Hf1 O4 Si1 (P2₁/c)
functional: r2SCAN meta-GGA
ΔE_f: -3.26 eV atom⁻¹
experiment: Hf1 O4 Si1 (I41/amd): formation enthalpy = -2050 kJ/mol (powder, 298 K, drop solution calorimetry)

At1 Cl31 Re8 Se8 Te8 (P1)
functional: HSE06+D3
theoretical density: 4.92 g/cc
signed distance to the hull of all other phases (positive above): 3 meV/atom

As1 B1 O3 (R3c)
functional: HSE06 hybrid DFT
net magnetic moment μ: 0.00 μB/atom

CsTa9Te16 (P-3m1)
functional: r2SCAN+rVV10
net magnetic moment μ: 0.00 μB/atom

Al1 Ge1 Nd1 O6 Sr1 (P4₂/m)
functional: r2SCAN meta-GGA
theoretical density: 6.57 g/cc
signed distance to the hull of all other phases (positive above): 26 meV/atom

B2 Pd3 (001) (Pbcn)
functional: r2SCAN meta-GGA
work function φ: 4.62 eV

Co2 Li1 O4 (P2/m)
functional: r2SCAN meta-GGA
maximum atomic magnetic moment μ_max: 0.70 Bohr magnetons
net magnetization: 0.00 T
abs((N_↑ − N_↓)/(N_↑ + N_↓)) at E_F: 0.00 %
lowest energy among non-FM spin configurations, referenced to FM: -13.5 meV per magnetic atom

Al4 K2 Si4 Sr1 (I4/mmm)
functional: r2SCAN+rVV10
volume per atom: 22.6 Å^3/atom

Au4 Cu2 Pd3 Sn1 (112̄3) (R3̄m)
functional: r2SCAN+rVV10
surface formation energy: 1.56 J/m2

Li5 Se49 Ta24 (P3m1)
functional: r2SCAN+rVV10
layer exfoliation energy: 16.2 meV Å⁻²

LaCu3Ni4O12 (Im-3), neutral O vacancy
functional: r2SCAN meta-GGA
change in net magnetic moment per vacancy: 1.99 Bohr magnetons

Ga1 Sc2 Se4 Si1 (P3̄m1), neutral V_Se defect
functional: HSE06 hybrid DFT
change in net magnetic moment per vacancy: 0.00 Bohr magnetons